Computed values

Ni5Cu (space group P4/mmm), on the lattice of Ni5Ag | DFT-PBEsol | calculated bandgap energy 0.00 eV
LuSnSbO6 (space group P312) | DFT-r2SCAN | calculated bandgap energy 3.60 eV
HfZr₂Ir₆Pt₃ intermetallic (space group C2/m, monoclinic) | SevenNet-0 (machine-learned potential) | bulk elastic modulus 258 GPa
yttrium copper molybdenum oxide YCuMo₂O₈ (space group P1̄, triclinic) | DFT-PBEsol | mh* (harmonic average over directions) 2.118 m_0 | isotropic shear modulus μ (Hill approximation) 43.68 GPa | Young's modulus (Voigt–Reuss–Hill average) 112.0 GPa | νH 0.282 | longitudinal wave velocity of the polycrystalline aggregate 5.254 km/s
rubidium cobalt selenide RbCoSe₂ (space group I4̄m2, tetragonal) | DFT-r2SCAN | frequency of the lowest Γ-point optical mode (negative values denote imaginary frequencies) 82.14 cm-1
rubidium potassium lanthanum bromide RbK₂LaBr₆ (space group R3, rhombohedral), biaxial ε∥ = -1%, (0001) plane | N12-SX | calculated lowest direct band-gap energy E_dir 5.934 eV
GeSn₂ (space group P3m1, trigonal) | SCAN+rVV10 | density of states N(E) averaged over approximately EF ± 0.4 eV 0.144 states/eV per atom
YInV2O8 (space group I-4) | HSEsol | calculated bandgap energy 3.49 eV
Hg₄Zn₂SeTe₅ (space group Cm, monoclinic) | DFT-HSE06 | calculated bandgap energy 0.38 eV
strontium calcium zinc nitride SrCaZnN₂ (space group I4mm, tetragonal) | optB86b-vdW | calculated bandgap energy 0.78 eV
Ca₂SnGeTe₄ (space group P2/m, monoclinic) | DFT-PBEsol | bulk elastic modulus 45 GPa
KBC (space group P6₃/mmc, hexagonal) | DFT-r2SCAN | calculated lowest direct band-gap energy E_dir 1.139 eV
zirconium selenide ZrSe₃ (space group P2₁/m, monoclinic), ε = +2% along [010], all other strain components zero | HSE06+D3(BJ) (remark: without LO-TO splitting) | highest phonon wavenumber at q = 0 (without LO–TO splitting) 311 cm-1 [observed: unstrained ZrSe3 (monoclinic quasi-1D ZrSe3, P21/m): highest zone-centre phonon 302 cm⁻¹ (300 K, Raman scattering)]
magnesium vanadium oxide MgV₂O₆ (space group C2/m, monoclinic), -1.2% axial strain in the [100] direction | DFT-PBEsol (remark: doubtful: a label or description may not fit the structure that was computed; without LO-TO splitting) | highest phonon wavenumber at q = 0 (without LO–TO splitting) 999 cm-1 [observed: unstrained MgV2O6 (monoclinic brannerite-type, C2/m): highest zone-centre phonon 922 cm⁻¹ (powder, 300 K, Raman)]
silver calcium tin chloride Ag₂CaSnCl₆ (space group R3, rhombohedral) | r²SCAN+SOC | enthalpy of formation -1.39 eV/atom
Cs₂KNaOI₂ (space group Immm, orthorhombic), biaxial ε∥ = -1.2%, (001) plane | DFT-r2SCAN | strain energy per atom 1.525 meV per atom | mean in-plane normal stress in the tension-positive convention -0.551 GPa
Hf₂ZrTe₃H₆ (space group Cm, monoclinic) | DFT-HSE06 | calculated lowest direct band-gap energy E_dir 1.263 eV
NbMo5W2 (space group P-4m2) | WC (remark: doubtful: it includes the strain energy of another functional's geometry) | energy of mixing ΔE_mix (reference states: Nb₃W and Mo₃W, both in space group Pm3̄n) -17.38 meV per atom
zirconium niobium arsenide ZrNbAs₂ (space group P6̄m2, hexagonal) | DFT (LDA) | density of states N(E) averaged over approximately EF ± 0.2 eV 0.556 states/eV per atom
Cd₅STe₄ (space group R3m, rhombohedral) | Stillinger-Weber (force field) (remark: without LO-TO splitting) | highest phonon wavenumber at q = 0 (without LO–TO splitting) 330 cm-1
Ga₃PAsSb (space group Imm2, orthorhombic) | PET-OMAD-S (machine-learned potential) | frequency of the lowest Γ-point optical mode (negative values denote imaginary frequencies) 61.37 cm-1
ZnScGaSe₃Te (space group P1, triclinic) | SevenNet-l3i5 (machine-learned potential) (remark: without LO-TO splitting) | highest phonon wavenumber at q = 0 (without LO–TO splitting) 244 cm-1
BaMgCu₂V₂O₈ (space group P3̄, trigonal) | PET-OMAD-S (machine-learned potential) | mean atomic volume 12.2 Å³ per atom
potassium zinc fluoride K₃ZnF₆ (space group P1̄, triclinic), +3% (001) biaxial strain, out-of-plane dimension fixed | DFT-PBEsol (remark: doubtful: a missing or small moment may come from starting with too little spin, or none) | calculated bandgap energy 0.00 eV